DFT results

## ScAsSe2Te, 2D form
DFT (PBE) results
remark: doubtful
electron affinity: 4.42 eV

## Mg2CdZn5O8 (Cm), +0.5% biaxial strain in the (001) plane
DFT (PBEsol) results
volume: 12.4 Å³/atom

## Pt7NiGe3Si5 (Pm), -1.2% biaxial strain in the (001) plane
r2SCAN meta-GGA results
density of states within about 0.4 eV of the Fermi level: 0.267 states/eV per atom

## Al3YN4 (#8), using the InAl3N4 cell parameters
DFT (PBEsol) results
remark: without LO-TO splitting
highest zone-center phonon: 756 cm-1

## Ba2Bi2O2Se3 (C2/m), +1.5% uniaxial strain along [010]
DFT (PBEsol) results
longest distance from Ba to its first shell of neighbours: 2.624 Å
mean transverse strain: -0.433 %

## Ti2NbAlC2 (P3m1), at 6 GPa
DFT (PBE) results
computed band gap: 0.00 eV

## vacancy-ordered double perovskite potassium hexabromostannate (#225)
DFT (PBEsol) results
bulk modulus: 14 GPa
measured: K2SnBr6 (phase not stated): bulk modulus 12.5 GPa

## H4SnN2F2 (#12), +0.75% [001]/[010] shear strain
r2SCAN+D3(BJ) results
mean distance to the nearest neighbour: 1.310 Å
shortest distance from Sn to its first shell of neighbours: 2.021 Å
longest distance from Sn to its first shell of neighbours: 2.151 Å

## K2Co2ZrO6 (C2/m)
PBE+U results
volume: 16.2 Å³/atom

## double perovskite Mn2LaBaO6
PBE+U results
lattice constant a: 3.955 Å
lattice constant c: 7.901 Å

## W3Ta2Ti (#10), under biaxial strain of -1.2% in the (100) plane
r2SCAN meta-GGA results
density of states within about 0.2 eV of the Fermi level: 0.889 states/eV per atom
energy relative to the unstrained cell: 5.451 meV/atom
mean in-plane stress, positive in tension: -4.147 GPa

## ZnNaCO3F (#187)
PBE+D3 results
computed band gap: 1.90 eV

## BaPS3 (P21/c)
HSE06@PBE results
computed band gap: 4.22 eV
measured: band gap 4.3 eV (powder, 295 K, UV-vis diffuse reflectance)

## PtSn2S4Se2, 2D form, -1.6% in-plane biaxial strain
DFT (PBE) results
computed band gap: 1.39 eV

## TiZrHf2S8 (#25), at a pressure of 4.5 GPa
r2SCAN meta-GGA results
hole mass (harmonic mean over directions): 0.370 m_e

## CoPd6Si (P4/mmm)
r2SCAN meta-GGA results
magnetic moment: 0.00 μB/atom